| Crystal | Space group | System | Method | Remark | Result | lab value |
|---|---|---|---|---|---|---|
| SrSn₃Te₄ | Pm3̄m, no. 221 | - | rSCAN | - | hole mass (harmonic mean over directions) 0.051 m_e | - |
| TiCu | P3m1, no. 156 | - | PBEsol | - | lattice constant a 2.694 Å; lattice constant c 22.16 Å; density 6.643 g/cm³; mean distance to the nearest neighbour 2.619 Å; shortest distance from Cu to another atom 2.500 Å | TiCu (amorphous): density = 6.25 g/cm³ |
| SnGeSi₂O₈ | Cmmm, no. 65 | - | optB88-vdW | - | theoretical smallest direct gap 2.025 eV | - |
| WNbSe₂Te₂ | P3m1, no. 156 | - | r2SCAN+D3(BJ) | - | density of states within about 0.2 eV of the Fermi level 0.529 states/eV per atom | - |
| zinc blende aluminium phosphide | - | - | B3LYP | - | theoretical band gap 3.0 eV | band gap = 2.43 eV (zincblende, 300 K, indirect) |
| Mg₃CdO₄ | Pm3̄m, no. 221 | same cell size and shape as Mg₃NiO₄ | LAK | - | mean electron effective mass 0.34 m_e | - |
| spinel mercury thiochromite | - | - | PBEsol | - | density of states within about 0.4 eV of the Fermi level 0.250 states/eV per atom; spin polarisation near the Fermi level 87.16 %; largest spin moment on one atom 2.861 μB | ordered moment = 2.71 μB (for Cr, 4.2 K) |
| PdAuSn₈ | C222, no. 21 | (001) in-plane biaxial strain of +1% | AM05 | - | theoretical band gap 0.0 eV | - |
| InGa₂As₃ | P6₃mc, no. 186 | - | PBE | - | lattice constant a 4.156 Å; lattice constant c 20.63 Å; density 5.155 g/cm³; mean distance to the nearest neighbour 2.524 Å | - |
| WTiO₄ | Cmmm, no. 65 | [001] axis strained uniaxially by -1% | PBE | - | density of states within about 0.2 eV of the Fermi level 0.622 states/eV per atom; energy relative to the unstrained cell 0.954 meV/atom; uniaxial stress, positive in tension -2.835 GPa | - |
| elpasolite Cs₂NaInF₆ | - | - | PET-OMat-S (machine-learned potential) | - | shear modulus (Hill average) 16.95 GPa; Young's modulus (Hill average) 43.37 GPa; elastic constant C11 50.47 GPa; elastic constant C12 23.87 GPa; elastic constant C44 19.94 GPa; Poisson's ratio (Hill average) 0.279 | - |
| CdMnS₂ | P3m1, no. 156 | - | PBEsol | not the ground state | net magnetic moment 1.2 μB/atom | - |
| CdZnO2 | Cm | Cm order with 44% unlike pairs | PBEsol | - | density 6.253 g/cm³; mean distance to the nearest neighbour 2.017 Å; lattice constant a 17.88 Å; lattice constant b 3.366 Å; lattice constant c 5.881 Å; β of the conventional cell 109.2 ° | - |
| BaSrZr2O6 | Fm-3m | - | SevenNet-l3i5 (machine-learned potential) | - | bulk modulus 151 GPa | - |
| InGa₃AlAs₅ | C2, no. 5 | C2 configuration, 50% heteroatomic pairs | r2SCAN+D3(BJ) | doubtful: it includes the strain energy of another functional's geometry | formation energy -0.4 eV/atom | - |
| HgZnCrO₄ | P4₃22, no. 95 | - | r2SCAN | - | largest spin moment on one atom 2.200 μB | - |
| MoSSe | P3̄m1, no. 164 | - | PBE+D3(BJ) | - | formation energy -0.8 eV/atom | - |
| TiSiC₂ | P6₃mc, no. 186 | (0001) in-plane biaxial strain of -3% | r2SCAN | - | hole mass (harmonic mean over directions) 0.403 m_e | - |
| CdCl₂ (cadmium(II) chloride) | P4̄m2, no. 115 | - | MACE-MPA-0+D3(BJ) (machine-learned potential) | - | volume 29 Å³/atom | CdCl2 (R-3m): volume = 24.94 Å³/atom (diffraction) |
| ScAl₂N₃ | P6₃mc, no. 186 | shear strain of +1.12% between the [11̄00] and [112̄0] directions | r2SCAN | - | theoretical band gap 3.6 eV | - |
| bcc elemental antimony | - | - | PBEsol | - | density of states within about 0.2 eV of the Fermi level 0.596 states/eV per atom; mean Fermi velocity 14.59 10⁵ m/s; shear modulus (Hill average) 27.19 GPa; Young's modulus (Hill average) 72.32 GPa; Poisson's ratio (Hill average) 0.330; longitudinal speed of sound in a polycrystal 3.702 km/s | Sb (A7, R-3m): shear modulus = 20.7 GPa; Sb (R-3m): Young's modulus = 77.5 GPa, Poisson's ratio = 0.251; Sb (rhombohedral, R-3m): longitudinal speed of sound = 3140 m/s (293 K) |
| Zn₃CTe | Pmmm, no. 47 | - | rSCAN | - | density of states within about 0.2 eV of the Fermi level 0.209 states/eV per atom | - |
| Ga3AlAs4 | I-42m | +1% uniaxial strain along [100] | MACE-MPA-0 (machine-learned potential) | without LO-TO splitting | highest zone-center phonon frequency 328 cm-1 | - |
| GeSe (germanium monoselenide) | - | two-dimensional crystal, biaxially strained in plane by -2% | PBE | - | ionization energy 4.2 eV | - |
| SiGe | P-6m2 | +1.6% biaxial strain in the (0001) plane, other dimensions held | r2SCAN | - | mean distance to the nearest neighbour 2.402 Å; shortest distance from Ge to its first shell of neighbours 2.427 Å; longest distance from Ge to its first shell of neighbours 2.480 Å | - |
| IrCu₂Al₃ | Fmm2, no. 42 | same cell size and shape as CoCu₂Al₃ | PBEsol | - | mean distance to the nearest neighbour 2.447 Å; mean distance from the Ir site to its 13 nearest neighbours 2.753 Å | - |
| NbWMoS6 | Cm | -3% biaxial strain in the (010) plane | GFN1-xTB (tight binding) | - | volume 16 Å³/atom | - |
| SnGeO₄ | Pmn2₁, no. 31 | [100] axis strained uniaxially by +1.5% | MACE-MPA-0+D3(BJ) (machine-learned potential) | - | energy relative to the unstrained cell 2.098 meV/atom; uniaxial stress, positive in tension 4.091 GPa | - |
| LaAlTa₂O₈ | C2, no. 5 | - | MACE-MPA-0 (machine-learned potential) | - | lowest optical phonon at the zone centre (negative if imaginary) 82.74 cm⁻¹ | - |
| Pb4Se3Te | C2/m | +0.75% biaxial strain in the (100) plane | GFN1-xTB (tight binding) | - | volume 27 Å³/atom | - |
| FePtNi6 | Cmcm | +0.75% biaxial strain in the (010) plane | PET-OMat-S (machine-learned potential) | - | volume 12 Å³/atom | - |
| Pt₂Si (diplatinum silicide) | P6₃/mmc, no. 194 | at 6 gigapascals | PBE | - | lattice constant a 4.076 Å; density 15.76 g/cm³; mean distance to the nearest neighbour 2.505 Å; shortest distance from Si to its first shell of neighbours 2.353 Å; longest distance from Si to its first shell of neighbours 2.353 Å; change in volume -3.295 % | Pt2Si (α, ZrH2 type, I4/mmm) at ambient pressure: density = 15.196 g/cm³ (at 34 at.% Si, X-ray density) |